According to r2SCAN+rVV10, K3Cu3P2 (R-3m) has a bulk modulus B of 32 GPa.
According to r2SCAN+U, Ba6Mg2MnHfMo2O18 (I4/mmm) has a bulk modulus B of 142 GPa.
According to r2SCAN, AgW4N6 (No. 25) has a bulk modulus B of 197 GPa.
According to r2SCAN, U2Mo2C3 (No. 12) has a bulk modulus B of 147 GPa.
At the r2SCAN level, MgAg7BeIn23As16Se16 (No. 1) shows a bulk modulus B of 54 GPa.
According to r2SCAN, NiAs-type CoAs has a bulk modulus B of 146 GPa. Measurements on CoAs (MnP-type orthorhombic, Pnma) find a bulk modulus of 123 GPa (high-pressure diffraction).
At the r2SCAN+rVV10 level, SrCaBe2O4 (I-4) shows a bulk modulus B of 137 GPa.
At the r2SCAN level, Na2O2 (No. 142) shows a bulk modulus B of 54 GPa.
According to r2SCAN+rVV10, KPb5ScO12 (Pnma) has a bulk modulus B of 92 GPa.
At the r2SCAN level, hexagonal diamond Si shows a bulk modulus B of 97 GPa. Measurements on Si (Fd-3m) find a bulk modulus of 97.8 GPa.
According to r2SCAN+rVV10, Zn4GaAl5Se12 (No. 1) has a bulk modulus B of 38 GPa.
At the r2SCAN level, HfZnGa2 (No. 139) shows a bulk modulus B of 112 GPa.
According to r2SCAN, Tb2Pd2Sn (No. 127) has a bulk modulus B of 97 GPa.
At the r2SCAN level, TaIr8 (No. 139) shows a bulk modulus B of 359 GPa.
According to r2SCAN, RhIr2 (Immm) has a bulk modulus B of 349 GPa.
At the r2SCAN level, RhPdBi6 (Pmmn) shows a bulk modulus B of 71 GPa.